* K2La2Ti3O10 in I4/mmm, +1.6% biaxial strain in the (110) plane: MACE-MPA-0 (machine-learned potential) strain energy per atom 3.901 meV atom⁻¹, mean in-plane stress σ_∥ (positive = tensile) 2.759 GPa
* Pb2SSe in P2_1/m, uniaxially strained by -2.4% along [001]: PBE strain energy per atom 2.536 meV atom⁻¹, σ (uniaxial, tension positive) -1.141 GPa
* CoMnSb in I-4m2: vdW-DF-cx (remark: not the ground state; doubtful: it includes the strain energy of another functional's geometry) ΔH_f 0.10 eV per atom
* In2GaAlN4 in P3m1: SevenNet-l3i5 (machine-learned potential) bulk modulus B 145 GPa
* TaVMoO8 in P1, P1 order with 100% unlike pairs: r2SCAN (remark: doubtful: the cells may differ in a second way, such as a distortion that only some of them made, so their differences needn't come from the stated change) energy relative to the ordered Cm structure 1.832 meV atom⁻¹
* GaAl2 in P-3m1: PBE mean atomic volume 17.1 Å3/atom
* LaTiO3 in Pm-3m, keeping the LaCoO3 lattice: r2SCAN N(E) within ~0.2 eV of E_F 0.356 states/eV per atom
* LaInGa2S6 in P4/mmm: PBEsol mean atomic volume 21.2 Å3/atom
* cotunnite (PbCl2), (010)-plane biaxial strain: +1.5%: PBEsol mean atomic volume 25.8 Å3/atom; vs measured: unstrained PbCl2 (Pnma): volume 25.91 Å³/atom (diffraction)
* Pb3H5Br in Cmc2_1, pressure: 4.5 GPa: r2SCAN N(E) within ~0.4 eV of E_F 0.088 states/eV per atom
* PbOsPAs in P3m1: r2SCAN mean atomic volume 24.8 Å3/atom
* In2AlN3 in I-4m2: PET-MAD-S 1.6 (machine-learned potential) bulk modulus B 160 GPa